DFT results

formula	symmetry	theory	atomic volume [Å3/atom]	measured
rhombohedral silicon monoselenide	R3m	r2SCAN+D4	21.2	-
cubic Al1 Pt1 Y4	F-43m	DFT (r2SCAN)	26.3	-
rhombohedral C3 Ga2 V5	R-3m	DFT (r2SCAN)	11.2	-
tetragonal Br4 Cu1 Tl2	P4/mmm	DFT (r2SCAN)	34.8	-
trirutile Ta2VO6	-	r2SCAN+U	11.6	volume 11.05 Å³/atom (diffraction)
orthorhombic Bi1 Ca1 O5 Ta1	Pbca	hybrid DFT (HSE06)	14.4	-
SmPdGa	Pnma	DFT (r2SCAN)	20.3	-
monoclinic Ba4 Ga2 O7	P21/c	hybrid DFT (HSE06)	17.8	volume 17.47 Å³/atom (diffraction)
monoclinic Ag2 Cd1 S3 Se1 Si1	Cm	DFT (r2SCAN)	23.0	-
tetragonal La1 O1 Pb1	P4/nmm	DFT (r2SCAN)	24.3	-
monoclinic S6 Sc5	C2/m	DFT (r2SCAN)	19.0	-
Y2BiSe	R-3m	r2SCAN+rVV10	27.2	-
α-strontium orthophosphate	-	hybrid DFT (HSE06)	12.9	volume 12.76 Å³/atom (diffraction)
monoclinic Bi1 S3 Te1	P21/m	r2SCAN+rVV10	28.0	-
monoclinic lanthanum diarsenide	P21/c	DFT (r2SCAN)	25.5	LaAs2 (Cc): volume 24.90 Å³/atom (295 K, diffraction)
roterbärite (BiCuPdSe3)	-	DFT (r2SCAN)	23.1	volume 22.66 Å³/atom (diffraction)